{"formula": "HfTiMoNi", "sg": "F-43m", "xc": "AM05", "density of electronic states g(E) within roughly 0.2 eV on either side of the Fermi level [states/eV per atom]": 0.523, "average band velocity magnitude at EF [10⁵ m/s]": 3.438}
{"formula": "MgYCu2", "sg": "Fm-3m", "case": "on the lattice of MgYAu2", "xc": "r2SCAN meta-GGA", "density of electronic states g(E) within roughly 0.2 eV on either side of the Fermi level [states/eV per atom]": 0.795, "average band velocity magnitude at EF [10⁵ m/s]": 4.767, "polarization-averaged intraband plasma energy [eV]": 5.396, "ρ0λ averaged over transport directions [10⁻¹⁶ Ω m²]": 10.00}
{"formula": "ReMoB2", "sg": "Amm2", "xc": "r2SCAN meta-GGA", "density of electronic states g(E) within roughly 0.2 eV on either side of the Fermi level [states/eV per atom]": 0.424, "average band velocity magnitude at EF [10⁵ m/s]": 6.349}
{"formula": "L12 Mn3Ge", "sg": "Pm-3m", "case": "-2% biaxial strain in the (001) plane", "xc": "mBEEF", "density of electronic states g(E) within roughly 0.2 eV on either side of the Fermi level [states/eV per atom]": 0.777, "average band velocity magnitude at EF [10⁵ m/s]": 1.565, "DOS spin polarization near EF [%]": -70.37, "maximum local spin moment [μB]": 2.417, "strain energy Es [meV atom⁻¹]": 3.078, "average in-plane stress (tensile positive) [GPa]": -2.330, "measured": "unstrained Mn3Ge (Pm-3m): ordered moment = 0.87 μB (powder, for Mn, saturation magnetisation per Mn)"}